Within GLLB-SC, pyrochlore-type indium pyrosilicate (+2% biaxial strain in the (001) plane) is found to have an electron effective mass of 0.33 m_e.

ordered BaIn$_{1.5}$Ga$_{0.5}$O$_4$ (P3) was studied in SG4, where its electron effective mass equals 0.29 m_e.

Within vdW-DF-C09, cubic SrTiO3 (Pm-3m) (+3% shear strain between [001] and [110]) is found to have an electron effective mass of 0.54 m_e. When SrTiO3 (Pm-3m) is measured, the electron mass is 1.8 mₑ (roughly, a density-of-states mass, at light doping, below 9 K, from the electronic specific heat, on Nb-doped single crystals).

copper niobium selenide (I$\bar{4}$2m) was studied in r2SCAN (remark: doubtful), where its electron effective mass equals 0.45 m_e.

Within LDA, C$_{18}$H$_8$N$_4$O$_2$ (C2/m) (at 2 GPa) (remark: doubtful) is found to have an electron effective mass of 1.09 m_e.

Within r²SCAN+D3(BJ), C$_{12}$H$_{12}$N$_2$Te$_2$ (P$\bar{1}$) (-1.5% uniaxial strain along [001]) is found to have an electron effective mass of 1.34 m_e.

HfCaN$_2$O$_8$ (P$\bar{3}$) (on the lattice of SrHfN2O8) was studied in PBEsol (remark: doubtful), where its electron effective mass equals 3.54 m_e.

ZnCd$_5$S$_3$Se$_3$ (P3m1) was studied in TPSS, where its electron effective mass equals 0.11 m_e.

InAlCuAgSe$_4$ (I$\bar{4}$) was studied in r2SCAN, where its electron effective mass equals 0.09 m_e.

Within PBEsol, ordered AlP$_{0.25}$As$_{0.25}$Sb$_{0.5}$ (Cm) (+3% uniaxial strain along [001]) is found to have an electron effective mass of 0.33 m_e.

Within r2SCAN, ordered Hg$_{0.25}$Mg$_{0.75}$S$_{0.875}$Se$_{0.125}$ (P3m1) (on the lattice of Hg2Cd6S7Se) is found to have an electron effective mass of 0.22 m_e.

B2PAs (I-42d) was studied in GFN1-xTB (tight binding) (remark: doubtful), where its electron effective mass equals 0.38 m_e.

GaB3N4 (Imm2) (at 6 GPa) was studied in GFN1-xTB (tight binding), where its electron effective mass equals 0.49 m_e.

Within LDA, C$_6$H$_{10}$S$_2$ (P2$_1$/c) (+1.5% biaxial strain in the (001) plane) (remark: doubtful) is found to have an electron effective mass of 0.89 m_e.

SrLu2HfO6 (R-3) was studied in r2SCAN, where its electron effective mass equals 0.46 m_e.

SrHOF (P6$_3$mc) was studied in r2SCAN, where its electron effective mass equals 0.50 m_e.